Simulation summary

LaIrAl₄Si₂ [P4/mmm, #123]
functional: r2SCAN
bulk modulus K: 110 GPa

Cr2VO6 [Cmcm]
functional: r2SCAN+U
volume: 11.4 Å³ per atom

SrGd₂Fe₂O₇ [I4/mmm, #139]
functional: r2SCAN+U
E_form: -2.85 eV per atom

BiMgO2Cl [P4mm]
functional: r2SCAN+rVV10
magnetic moment: 0.00 μB/atom

UPd₅Al₂ [I4/mmm, #139]
functional: r2SCAN
remark: the magnetic order is undecided
highest magnetic moment on any atom: 2.31 Bohr magnetons
μ_0M: 0.23 T
abs((N_↑ − N_↓)/(N_↑ + N_↓)) at E_F: 66 %
energy of the lowest non-ferromagnetic order relative to the ferromagnetic state: 0.0 meV per magnetic atom

CsPb₂ScO₆ [P-31m, #162]
functional: r2SCAN+rVV10
E_form: -1.81 eV per atom

TiMnIr₂ [Fm-3m, #225]
functional: r2SCAN
calculated VBM–CBM gap: 0.00 eV

C15 LaRh₂ [Fd-3m, #227], element: H
functional: r2SCAN
average binding energy E_b of H in the voids of the host lattice: 0.23 eV per atom
ΔV/V_0 on H insertion: 23.2 %
incorporated H content x (atoms/f.u.): 3
energy above competing phases after full H insertion: 67 meV/atom
ΔV per inserted H atom: 4.3 Å3

rutile-type ruthenium oxide
functional: PBE
modulus of rigidity (G): 99 GPa
elastic modulus: 263 GPa

CsRb₄Br₅ [C2/m, #12]
functional: r2SCAN+rVV10
E_form: -1.94 eV per atom

Na3SnNb2N5 [R3m]
functional: r2SCAN
magnetic moment: 0.00 μB/atom

SrLaNiO4 [I4mm]
functional: PBE
E_form: -2.34 eV per atom

Fe₂GeO₅ [I4₁/amd, #141]
functional: a study of an altermagnet's splitting in HSE06 (with r2SCAN's k-mesh correction)
remark: from a coarse k-mesh
mean AM spin splitting at the HSE06 level: 0.098 eV

Ba₆N₃Br₂Cl [P-3m1, #164]
functional: r2SCAN+rVV10
E_form: -1.55 eV per atom

BeTiN₂ [P3m1, #156]
functional: HSE06
calculated smallest direct gap: 3.02 eV

NiBeSi [Pnma, #62], no spin
functional: r2SCAN
volume: 10.1 Å³ per atom

Fe₄O₃(PO₄)₂ [P-1, #2]
functional: PBE
magnetic moment: 0.00 μB/atom

nickel orthotellurate [R3, #146]
functional: r2SCAN
volume: 10.3 Å³ per atom
lab value: volume = 10.37 Å³/atom (292 K, diffraction)

CoGaS3 [Cmc21]
functional: r2SCAN+rVV10
E_form: -0.49 eV per atom

EuPdAl₂ [Cmcm, #63]
functional: r2SCAN
bulk modulus K: 59 GPa

NaTa₃BS₄ [Pm, #6], no spin
functional: r2SCAN
volume: 18.4 Å³ per atom

La3SbSe3 [Pnma]
functional: HSEsol
calculated VBM–CBM gap: 0.73 eV

OsB₃ [P-6m2, #187]
functional: r2SCAN
mass per unit volume: 11.11 g/cm^3
formation energy with respect to competing phases: 103 meV/atom
E_coh: 6.74 eV per atom
DOS at the Fermi level: 0.41 per eV per atom

Cs₂ReOF₄ [P4/mmm, #123]
functional: PBE
highest magnetic moment on any atom: 1.04 Bohr magnetons
μ_0M: 0.00 T
energy of the lowest non-ferromagnetic order relative to the ferromagnetic state: -153 meV per magnetic atom